- CdCl2-type cobaltous chloride, isolated sheet, 3 layers: r2SCAN+SOC largest on-site spin moment 2.625 μ_B, max. abs. orbital moment on a single atom 0.084 μ_B
- Fe2NiTe2, vanadium substitutional on iron in a sheet, 1 in 8: LDA (remark: doubtful: it includes the strain energy of another functional's geometry) energy of substitution -1.11 eV
- Ti6Ga2As (space group P-62m), (10-10) surface, 18.1 Å film: AM05 DOS near EF (about ±0.2 eV) 1.028 states/eV per atom
- Al4Si4Te3Se (space group No. 6): r2SCAN+rVV10 orientationally averaged effective hole mass (harmonic average) 0.383 m₀, Hill-averaged shear modulus GH 21.84 GPa, aggregate Young's modulus Y (VRH) 53.99 GPa, mixing enthalpy with respect to R-3m AlSiTe and R-3m AlSiSe 4.983 meV atom⁻¹, ν (Hill average) 0.236
- (10-10) ZrFeSb surface (space group No. 186), 11.2 Å film: HISS electron work function 4.18 eV
- HfSe3 (space group P21/m): r2SCAN+D3(BJ)-ATM theoretical widest gap in the density of states around EF 0.576 eV, theoretical HOMO-LUMO energy gap ΔEHL 0.576 eV [expt.: band gap = 1.02 eV]
- AuCu7Sn8 (space group P-3m1), neutral Sn vacancy (site 2 of 4), 48-atom cell, from the pure elements: r²SCAN E_form 1.49 eV
- (110) MgHf4N5 surface (space group No. 87), 10.0 Å film: HSE06 electron work function 2.70 eV
- Co5Si3 (space group No. 65): GGA-PBEsol DOS near EF (about ±0.4 eV) 0.685 states/eV per atom, spin polarization ratio near the Fermi energy -6.02 %, largest on-site spin moment 0.360 μ_B, MCA energy (positive for easy-axis anisotropy) 0.015 meV atom⁻¹, Ku 0.227 MJ/m³, M_orb for the most magnetic atomic species 0.008 μ_B
- Sr2Cu (space group No. 12): r2SCAN+D3(BJ)-ATM formation enthalpy -0.02 eV/atom
- Sr2SeBr2, sulfur substitutional on bromine in a sheet, 1 in 14: HSE06 (remark: doubtful) CBM depth below vacuum 5.74 eV
- (100) CaRuCoAs2 surface (space group No. 119), 5.9 Å film: r²SCAN (remark: doubtful: it includes the strain energy of another functional's geometry) surface energy 1.41 J/m²
- Ba2NiPd3P8 (space group No. 115): GGA-PBEsol theoretical electronic band gap 0.00 eV
- Al2Cu (space group P21/m), (010) surface, 5.6 Å film: GGA-PBEsol theoretical electronic band gap 0.00 eV [expt.: bulk Al2Cu (Al2Cu type, I4/mcm): band gap = 0 eV (a metal, no gap)]
- (110) Fe4Rh5Zn surface (space group No. 123), 8.4 Å film: HSE06 electron work function 4.61 eV
- Ga2AlNAs2 (space group No. 8), neutral aluminum vacancy, 36-atom cell: HSE06 DOS near EF (about ±0.4 eV) 0.164 states/eV per atom
- (110) MoRh3Zn2 surface (space group No. 123), 4.0 Å film: r²SCAN DOS near EF (about ±0.2 eV) 0.847 states/eV per atom
- VSn3S8 (space group No. 166), neutral antisite tin on the sulfur sublattice (next to 2 Sn and 1 V), 24-atom cell: r²SCAN average outward displacement of the defect's nearest neighbors 0.177 Å, largest displacement magnitude among host-lattice atoms 0.551 Å
- (110) MoRh2Zn surface (space group No. 123), 5.9 Å film: HSEsol (remark: doubtful: it includes the strain energy of another functional's geometry) surface energy 2.72 J/m²
- tetradymite-type Sb2SeTe2, bismuth substitutional on antimony, 1 in 14: optB88-vdW theoretical HOMO-LUMO energy gap ΔEHL 0.062 eV
- (100) AgBiSTe surface (space group No. 129), 4.7 Å film: PET-MAD-S 1.6 (machine-learned potential) surface energy 0.16 J/m²
- La6Co2N (space group C2/m), (010) surface, 3.8 Å film: GGA-PBEsol electron work function 2.36 eV
- NiAs-type nickel polonide: GGA-PBEsol DOS near EF (about ±0.2 eV) 0.575 states/eV per atom, ⟨vF⟩ 5.584 10⁵ m/s, Hill-averaged shear modulus GH 37.41 GPa, aggregate Young's modulus Y (VRH) 100.3 GPa, c11 155.4 GPa, c12 86.22 GPa
- (110) LaYPdCu surface (space group No. 216), 10.0 Å film: LDA electron work function 3.09 eV